Computed values

Ba4Pb3CrO12 (P2/m) by PBE+U → lattice constant a 6.051 Å, unit-cell parameter b 5.998 Å, lattice parameter c 8.490 Å, β (conventional cell) 90.00 deg
orthorhombic MnFe2Co (Pmmm), -0.75% axial strain in the [100] direction by GGA-PBEsol → average volume per atom 11 A^3/atom
ZrMoSi4 (P2), -0.8% uniaxial strain along [001] by GGA-PBEsol → electronic density of states near the Fermi level (within about 0.4 eV) 0.317 states/eV per atom
rosiaite (PbSb2O6), P = 6 GPa by HSE06@PBE → calculated smallest valence-to-conduction band gap at the same k-point 3.418 eV
monoclinic LiYO2, -2.4% axial strain in the [010] direction by PET-OMAD-S (machine-learned potential) → average volume per atom 13 A^3/atom [measured: unstrained LiYO2 (P21/c): volume = 12.87 Å³/atom (diffraction)]
monoclinic RuRh3Co2 (C2/m), (001) plane strained biaxially by +2.4%, remaining dimensions unchanged by GGA-PBEsol → ⟨d_NN⟩ 2.604 Å, smallest first-neighbour distance of ruthenium 2.591 Å, longest Ru–neighbour distance in the first coordination sphere 2.697 Å
zinc-blende AlAs (F-43m), +1.2% axial strain in the [001] direction by PBE+D3(BJ) → m_h* (harmonic average over directions) 0.257 mₑ, strain energy E_s 0.776 meV/atom, uniaxial stress (tension positive) 0.915 GPa
rhombohedral Li8GeO6 (R-3), at the lattice parameters of Li8SnO6 by PBE0@PBE → calculated band gap 6.0 eV
monoclinic GaPb (C2/m) by GGA-PBEsol → average volume per atom 24 A^3/atom
tetragonal PbTiO3 by GGA-PBEsol → average volume per atom 13 A^3/atom [measured: volume = 12.62 Å³/atom (298 K, diffraction)]
trigonal Ga5AlAs6 (P3m1) by GGA-PBEsol → θ_D^el 336.4 K
NbSiC2 (P3m1) by r2SCAN meta-GGA → average volume per atom 12 A^3/atom
orthorhombic ordered Sn0.75Si0.25O2 (Cmmm), P = 5 GPa by GGA-PBE → average electron effective mass 0.22 mₑ
monoclinic ordered AlAs0.75Sb0.25 (Cm) by DFT-LDA → calculated band gap 0.9 eV
cubic InB3N4 (P-43m) by r2SCAN meta-GGA → m_h* (harmonic average over directions) 0.902 mₑ
hexagonal MoReTe4 (P-6m2), P = 3 GPa by DFT-LDA (remark: doubtful: the k-mesh, or the interpolation on it, may be too coarse) → Fermi-level density of states 0.708 states/eV per atom